Calculated properties

Compound; Space group; Case; Theory; Remark; Result; experiment
Ag1 Cr1 Se2; R3m; biaxial ε∥ = +0.5%, (0001) plane; DFT-PBE; -; "a-axis length 3.774 Å; length of lattice vector c 20.99 Å; crystallographic density Dx 6.115 g/cm^3; average nearest-neighbor distance ⟨dNN⟩ 2.552 Å; shortest Cr–neighbor distance in the first coordination shell 2.534 Å; maximum first-shell bond length around chromium 2.589 Å"; unstrained Ag1 Cr1 Se2 (ordered low-temperature rhombohedral phase, R3m): a = 3.663, c = 21.154 Å (341 K, neutron powder diffraction)
Cu1 La1 S1 Te1; P2₁/c; biaxial ε∥ = +0.75%, (010) plane; PBE+D3; -; cell volume per atom 23.7 A^3/atom; unstrained Cu1 La1 S1 Te1 (P21/c): volume = 23.46 Å³/atom (153 K, diffraction)
HfSiC2; R3m; -; vdW-DF-cx; -; formation energy from the elements -0.07 eV per atom; -
K1 O12 P3 Sn4; R3c; biaxial ε∥ = -1.2%, (0001) plane; DFT-PBE; -; ε⊥ (normal to the (0001) plane) 0.642 %; -
Al2 La1 O6 Sc1; P4/mmm; -; MACE-MPA-0 (machine-learned potential); -; cell volume per atom 10.4 A^3/atom; -
N1 Nb1 Ta1; Cm; -; DFT-PBEsol; -; "shortest Nb–neighbor distance in the first coordination shell 2.143 Å; maximum first-shell bond length around niobium 2.155 Å"; -
Ge2 S1 Se3 Sn2; Pm; 3 GPa; DFT-r2SCAN; -; calculated band gap 0.41 eV; -
Al1 As6 Ga5; Cm; biaxial ε∥ = +1.5%, (001) plane; HSE06@PBE; doubtful: a single step from semilocal orbitals may not be sound here; calculated minimum direct band gap 0.691 eV; -
As1 Na6 P1 Se8; P4̄; biaxial ε∥ = -1.5%, (001) plane; DFT-PBEsol; -; cell volume per atom 23.6 A^3/atom; -
Pb3 Se2 Te1; C2/c; biaxial ε∥ = -0.8%, (100) plane; DFT-PBE; -; "a-axis length 7.805 Å; unit cell dimension b 13.36 Å; length of lattice vector c 7.698 Å; crystallographic density Dx 7.948 g/cm^3; average nearest-neighbor distance ⟨dNN⟩ 3.111 Å; shortest Te–neighbor distance in the first coordination shell 3.210 Å"; -
Nb1 Si8 Ta1 Ti2; Amm2; -; DFT (LDA); doubtful: it includes the strain energy of another functional's geometry; formation energy from the elements -0.54 eV per atom; -
C1 N4 Ta2 V3; Cm; -; DFT-PBEsol; -; formation energy from the elements -1.11 eV per atom; -
BaPbSn2O6; Amm2; -1.5% biaxial strain in the (100) plane; DFT-r2SCAN; -; "a-axis length 8.302 Å; unit cell dimension b 5.726 Å; length of lattice vector c 5.757 Å; crystallographic density Dx 8.228 g/cm^3; average nearest-neighbor distance ⟨dNN⟩ 2.158 Å; shortest Pb–neighbor distance in the first coordination shell 2.454 Å"; -
perovskite SrFeO₃; -; -; MS2; doubtful: the k-mesh, or the interpolation on it, may be too coarse; largest local spin magnetic moment μ_spin 2.917 μ_B; ordered moment = 2.7 μB (perovskite, for Fe, 77 K, helical spin structure)
Y2Mn3Ge5; Ibam; -; DFT-PBE; -; formation energy from the elements -0.43 eV per atom; -
O5 Ta2; Cmmm; -; DFT-PBE; -; calculated band gap 2.24 eV; O5 Ta2 (phase not stated): band gap = 3.85 eV (crystalline)
N8 Si3 Zr3; C2; -; DFT-PBE; -; cell volume per atom 12.1 A^3/atom; -
Ag3 Br1 I2; P3̄m1; -; WC; doubtful; directional harmonic mean hole mass ⟨1/mh*⟩⁻¹ 0.421 m₀; -
Nd1 Sm1; P6₃/mmc; -; DFT-PBEsol; -; calculated band gap 0.00 eV; -
C2 Si1 Ti1; P6₃mc; biaxial ε∥ = -3%, (0001) plane; DFT-PBEsol; -; "directional harmonic mean hole mass ⟨1/mh*⟩⁻¹ 0.320 m₀; elastic strain energy 23.61 meV/atom; mean in-plane stress σ∥ (positive = tensile) -11.36 GPa"; -
TaCrN2; P-6m2; -; DFT-PBE; not the ground state; "near-Fermi-level density of states (DOS, window half-width ≈ 0.2 eV) 0.624 states/eV per atom; Fermi velocity averaged over the Fermi surface 1.981 10⁵ m/s; degree of spin polarisation around EF 72.08 %; largest local spin magnetic moment μ_spin 0.812 μ_B"; -
HfTiNbN3; P3m1; -; PET-OMAD-S (machine-learned potential); -; "Hill shear modulus 142.2 GPa; Young's modulus (Voigt–Reuss–Hill average) 364.0 GPa; elastic stiffness constant C11 444.8 GPa; elastic stiffness constant C12 149.2 GPa; elastic stiffness constant C13 222.9 GPa; elastic stiffness constant C33 402.3 GPa"; -
Al2 O5 Ti1; Cmc2₁; [010] axis strained uniaxially by +1%; PET-MAD-S 1.6 (machine-learned potential); -; cell volume per atom 10.2 A^3/atom; -
TiMoN; I-4m2; -; DFT-PBE; -; "near-Fermi-level density of states (DOS, window half-width ≈ 0.2 eV) 0.567 states/eV per atom; direction-averaged Drude plasma frequency 2.932 eV; ab-plane unscreened plasma frequency 2.988 eV; c-axis Drude plasma frequency 2.815 eV; mean ρ0 × λ over crystal directions 17.87 10⁻¹⁶ Ω m²; product of resistivity and electron mean free path in the ab plane 18.29 10⁻¹⁶ Ω m²"; -
Cu; Fm3̄m; -; DFT-PBEsol; -; cell volume per atom 11.3 A^3/atom; volume = 11.50 Å³/atom (diffraction)
Pt1 Ru7; P4/mmm; -; PET-OMat-S (machine-learned potential); -; "elastic stiffness constant C11 447.3 GPa; elastic stiffness constant C12 125.1 GPa; elastic stiffness constant C13 188.5 GPa; elastic stiffness constant C33 468.6 GPa; elastic stiffness constant C44 112.8 GPa"; -
C1 N1 Ru1 Ta1; R3m; -; SCAN; -; directional harmonic mean hole mass ⟨1/mh*⟩⁻¹ 0.090 m₀; -
Al5 In1 N6; P3m1; [0001], [112̄0] shear strain component = +3.6%; HSE06@PBE; -; calculated band gap 2.60 eV; -
MgHgCl4; -; sheet; DFT-PBEsol; -; calculated minimum direct band gap 2.821 eV; -
Cd1 Mo1 O6 Te1; -; free-standing 2D crystal, -3% in-plane uniaxial strain perpendicular to the shortest lattice vector; DFT-r2SCAN; -; valence band maximum below the vacuum level 8.32 eV; -
As2 Cl12 Cs4 Mn1; R3̄m; [11̄00] axis strained uniaxially by +1.5%; PET-OMat-S+D3(BJ) (machine-learned potential); -; "elastic strain energy 0.523 meV/atom; stress along the uniaxial loading direction (positive for tension) 0.372 GPa"; -
L12 LaTl₃; -; -; PET-OMAD-S (machine-learned potential); -; cell volume per atom 27.7 A^3/atom; -